| Formula | Space group | Case | Method | Remark | Result | expt. |
|---|---|---|---|---|---|---|
| NiAl2O4 | R3m | - | r2SCAN+U | - | heat of formation -2.7 eV atom⁻¹ | NiAl2O4 (Fd-3m): formation enthalpy = -1921 kJ/mol (298 K, Kubaschewski's thermochemical tables) |
| BeP2O6 | P6/mcc | - | r2SCAN+rVV10 | - | net magnetic moment μ 0.0 Bohr magnetons per atom | - |
| LuY2Pd3Bi3 | I-4m2 | - | r2SCAN+rVV10 | - | net magnetic moment μ 0.0 Bohr magnetons per atom | - |
| La5Co19 | R-3m | double counting: fixed, kelvin: 600 | PBEsol+DMFT at 600 K with a fixed double counting, paramagnetic | - | Eg (DMFT, paramagnetic) 0.0 eV; effective mass enhancement from dynamical mean-field theory 2.2; DMFT Sommerfeld coefficient Cel/T per formula unit 317.0 mJ/(mol K²); largest dynamically screened local magnetic moment along a single axis in the paramagnetic phase (DMFT) 0.9 Bohr magnetons; max. local √⟨m_z²⟩ (DMFT) 1.62 Bohr magnetons | - |
| CaZrO3 | R3c | - | HSE06 | - | atomic volume 13 A^3/atom | CaZrO3 (Pm-3m): volume = 12.99 Å³/atom (diffraction) |
| BaBiF6 | P-1 | - | r2SCAN+rVV10 | - | heat of formation -3.1 eV atom⁻¹ | - |
| (H3O)Cl3·H2O | Cm | - | r2SCAN | - | calculated band gap 3.4 eV | - |
| MoO3 | Cm | no spin | r2SCAN+U | - | volumetric mass density 4.35 g/cc | MoO3 (orthorhombic, Pnma): density = 4.69 g/cm³ |
| Li5Ni2F12 | P312 | - | r2SCAN+U | - | atomic volume 9 A^3/atom | - |
| β-HgB4O7 | - | - | HSE06 | - | atomic volume 8 A^3/atom | - |
| RbKNaSb | F-43m | element: Na | PBEsol, harmonic | - | PBEsol rms displacement of Na along one axis at 298 K 0.212 Å | - |
| NaBS2O8 | I-4 | - | r2SCAN | - | calculated band gap 7.1 eV | - |
| Cu3Tc4O12 | Im-3 | - | r2SCAN | - | heat of formation -1.4 eV atom⁻¹ | - |
| SbAsP2Se6 | P1 | - | HSE06 | - | calculated direct gap Eg^dir 1.24 eV | - |
| Rb2PtH6 | Fm-3m | - | r2SCAN | - | heat of formation -0.5 eV atom⁻¹ | - |
| Ruddlesden-Popper Sr3Fe2O6 | I4/mmm | - | r2SCAN | - | heat of formation -2.5 eV atom⁻¹ | formation enthalpy = -684.6 kcal/mol (298 K) |
| Cs2AgSb | Cmcm | - | HSE06 | - | calculated band gap 1.8 eV | - |
| RbClO4 | I41/amd | - | PBE0 | - | calculated direct gap Eg^dir 8.35 eV; volumetric mass density 2.98 g/cc; energy relative to competing phases 70 meV/atom | RbClO4 (Pnma): density = 3.04 g/cm³ (298 K) |
| NpPt2Ge2 | Fmmm | - | r2SCAN | - | volumetric mass density 13.45 g/cc; energy relative to competing phases 90 meV/atom; E_coh 5.47 eV atom⁻¹; DOS(EF) 0.39 per eV per atom | - |
| Cr3GeN | Cmcm | - | r2SCAN | - | heat of formation -0.3 eV atom⁻¹ | - |
| CsNaO | P4/nmm | - | PBE | - | heat of formation -1.1 eV atom⁻¹ | - |
| LiReO4 | F-43m | - | PBE | - | volumetric mass density 2.75 g/cc; E_coh 5.59 eV atom⁻¹ | LiReO4 (P-1): density = 4.81 g/cm³ |
| PbZrO4 | P2/c | - | r2SCAN | - | calculated band gap 2.3 eV | - |
| NaNb3Se6 | P-62m | - | r2SCAN | the magnetic order is undecided | net magnetic moment μ 0.0 Bohr magnetons per atom | - |